Calculated properties

Q: What does DFT-r2SCAN give for the (100) surface plane of orthorhombic Na6HgBi5 (No. 65)?
A: The vacuum work function is 3.38 eV.

Task: estimate the r2SCAN+U result for cubic nickel germanate (No. 227).
Answer: K0 208 GPa
Experiment gives it a bulk modulus of 203 GPa.

Task: estimate the r2SCAN+U result for spinel manganese dioxide.
Answer: density 4.40 g/cm^3 and ΔE vs. competing phases 67 meV per atom
In the lab, MnO2 (pyrolusite, P42/mnm) shows a density of 5 g/cm³ (specific gravity).

Q: What does DFT-r2SCAN give for monoclinic Ba2NdAlO5 (No. 4)?
A: The largest principal value of the r2SCAN BTE lattice thermal conductivity tensor at 300 K is 1.02 W/m-K.

Q: What does DFT-HSE06 give for orthorhombic HfSnO4 (No. 51)?
A: The calculated minimum direct energy gap is 3.63 eV, the calculated electronic band gap Eg with SOC included is 3.63 eV, the density is 8.12 g/cm^3 and the ΔE vs. competing phases is 20 meV per atom.

Q: What does DFT-r2SCAN give for cubic La6CoPb2 (No. 225)?
A: The atomic volume is 31.7 Å3/atom.

Q: What does DFT-HSE06 give for Ca3HgO4 (Pmmn)?
A: The calculated minimum direct energy gap is 2.90 eV.

Q: What does HSE06+D3 give for orthorhombic Ag2SnSeS2 (No. 36)?
A: The calculated band gap is 1.15 eV.

Q: What does DFT-r2SCAN give for orthorhombic lithium gallium selenide (No. 33)?
A: The atomic volume is 23.4 Å3/atom.
In experiments on it, the volume is 22.98 Å³/atom (diffraction).

Task: estimate the DFT-r2SCAN result for tetragonal BeZnPb2As4 (No. 82).
Answer: atomic volume 24.9 Å3/atom

Q: What does DFT-r2SCAN give for orthorhombic CsSbTeO6 (No. 74)?
A: The lattice contribution to the thermal conductivity along a at 300 K (Boltzmann transport, r2SCAN functional) is 5.58 W/m-K, the lattice thermal conductivity along the b axis at 300 K (BTE, r2SCAN) is 6.56 W/m-K, the lattice thermal conductivity along [001] at 300 K obtained by solving the BTE with r2SCAN force constants is 5.91 W/m-K, the r2SCAN BTE mean free path Λ50 at 50% thermal conductivity accumulation at 300 K is 34.6 nm, the isotopically pure average lattice thermal conductivity at 300 K (r2SCAN, BTE) is 6.04 W/m-K and the four-phonon contribution to the total scattering rate of heat-carrying phonons at 300 K (BTE, r2SCAN) is 15.2 %.

Task: estimate the r2SCAN+DMFT at 600 K with no U on the anions, paramagnetic, at long wavelengths result for calcite-type vanadium borate.
Answer: zero-frequency electronic refractive index n(0) within DMFT 2.07